{"formula": "tetragonal Pd6FeSb", "sg": "P4/mmm", "case": "+1.5% biaxial strain in the (001) plane", "xc": "DFT (LDA)", "mean density of states in a window of roughly ±0.2 eV centred on E_F [states/eV per atom]": 0.826, "spin polarization ratio near the Fermi energy [%]": -41.77, "maximum spin magnetic moment on a single atom [μ_B]": 3.218, "E(ε) − E(0) [meV/atom]": 3.692, "average in-plane stress (σ_xx + σ_yy)/2 (tensile > 0) [GPa]": 2.719}
{"formula": "orthorhombic MnK2S2", "sg": "Ibam", "case": "-0.75% uniaxial strain along [100]", "xc": "DFT-r2SCAN", "reciprocal of the direction-averaged inverse hole effective mass [mₑ]": 1.145, "maximum spin magnetic moment on a single atom [μ_B]": 4.342, "E(ε) − E(0) [meV/atom]": 0.138, "uniaxial stress (+ tensile, − compressive) [GPa]": -0.183, "observed": "unstrained MnK2S2 (orthorhombic MnK2S2 type, Ibam): ordered moment = 2.279 μB (single crystal, for Mn, 4 K, single-crystal neutron diffraction)"}
{"formula": "rhombohedral Al4CuScGe2", "sg": "R-3m", "xc": "DFT-PBEsol", "volume per atom [Å^3/atom]": 18}
{"formula": "tetragonal Zr3GeO8", "sg": "I-42m", "case": "+1.6% uniaxial strain along [001], other dimensions held", "xc": "SCAN+rVV10", "calculated energy band gap [eV]": 4.6}
{"formula": "Hf4Fe4Ir2Rh2AlIn3", "sg": "Fmm2", "xc": "DFT-HSE06", "remark": "doubtful", "calculated lowest direct bandgap [eV]": 0.640}
{"formula": "rutile NiF2", "sg": "P42/mnm", "xc": "LAK", "maximum spin magnetic moment on a single atom [μ_B]": 1.762, "observed": "ordered moment = 1.96 μB (rutile with small orthorhombic distortion below TN, single crystal, for Ni, 10 K, high-energy nonresonant magnetic x-ray diffraction)"}
{"formula": "tetragonal Co3NiHf8", "sg": "P4/mmm", "case": "+1.5% biaxial strain in the (001) plane", "xc": "PET-OMat-S (machine-learned potential)", "E(ε) − E(0) [meV/atom]": 4.269, "average in-plane stress (σ_xx + σ_yy)/2 (tensile > 0) [GPa]": 2.629}
{"formula": "trigonal AlNaS2", "sg": "P-3m1", "xc": "DFT-HSE06", "calculated lowest direct bandgap [eV]": 4.268, "reciprocal of the direction-averaged inverse hole effective mass [mₑ]": 0.707}
{"formula": "monoclinic Bi5PbHg2", "sg": "Cm", "xc": "PET-OMat-S (machine-learned potential)", "remark": "doubtful: it relaxed to a cell whose proportions differ from the given one's by over 8%; without LO-TO splitting", "highest Γ-point phonon frequency [1/cm]": 83}
{"formula": "cubic carbon dioxide", "sg": "Pa-3", "case": "+1.5% uniaxial strain along [110]", "xc": "rev-vdW-DF2", "E(ε) − E(0) [meV/atom]": -0.025, "uniaxial stress (+ tensile, − compressive) [GPa]": 0.182}
{"formula": "trigonal ordered Cd0.5Hg0.5S0.5Se0.5", "sg": "P3m1", "xc": "DFT-PBEsol", "formation energy [eV atom⁻¹]": -0.4}
{"formula": "monoclinic PbMg6Ba2Si2", "sg": "Cm", "xc": "DFT-r2SCAN", "mean density of states in a window of roughly ±0.4 eV centred on E_F [states/eV per atom]": 0.352}